At the GGA-PBEsol level, Si3Ge2Sn (P3m1) shows a volume of 23.1 Å³ per atom.

At the GGA-PBE level, InGaAs2 (Cm) shows a length of lattice vector a of 13.98 Å, a lattice constant b of 4.217 Å, a c of 7.327 Å, a density of 5.219 g/cm³, an avg. NN distance rNN of 2.542 Å and a cell angle beta (conventional cell) of 99.91 °.

According to r2SCAN meta-GGA, a boron dopant on a silicon site (site 1 of 5) in Ge7 Si5 (P3m1) (1 of 15 replaced) (remark: doubtful) has an energy of substitution of 0.85 eV.

According to GGA-PBEsol, a neutral arsenic vacancy defect in cadmium metaarsenate (P-31m) (supercell of 27 atoms) has an average outward relaxation of the first-neighbor shell around the defect of 0.080 Å and a maximum host-atom displacement Δr_max of 0.104 Å.

According to GGA-PBEsol, the (100) surface plane of R-diniobium pentoxide (thickness t = 12.9 Å) has an EA of 4.43 eV. Experimentally, Nb2O5 (phase not stated) has an electron affinity of 4.25 eV.

At the r²SCAN+D3(BJ)-ATM level, Ag8 O3 S1 (F-43m) shows a volume of 19.6 Å³ per atom.

According to HSE06 hybrid DFT, the (100) surface plane of zirconium(IV) selenide (P2_1/c) (thickness t = 19.2 Å) has a theoretical band gap of 0.91 eV. As measured, bulk ZrSe2 (1T, P-3m1) has a band gap of 1.2 eV.

At the GGA-PBEsol level, the (10-10) surface plane of Bi1 Cu1 (P6_3/mmc) (thickness t = 15.0 Å) shows an E_vac − EF of 4.06 eV.

According to DFT-LDA, the (110) surface of GeNiSi (F-43m) (7.8 Å film) (remark: doubtful: it includes the strain energy of another functional's geometry) has a surface energy of 1.23 J m⁻².

According to GGA-PBE, a nanosheet of S3 Se1 Ti2 has an E_vac − E_VBM of 6.31 eV.

According to GGA-PBEsol, the (010) surface of TiSi (Cmmm) (4.1 Å film) has a surface energy of 1.28 J m⁻².

According to GGA-PBEsol, Al1 Cd2 Ga1 S14 Y6 (P3) has a ΔE_mix vs. P63 Y3CdAlS7 and P63 Y3CdGaS7 of -0.011 meV per atom.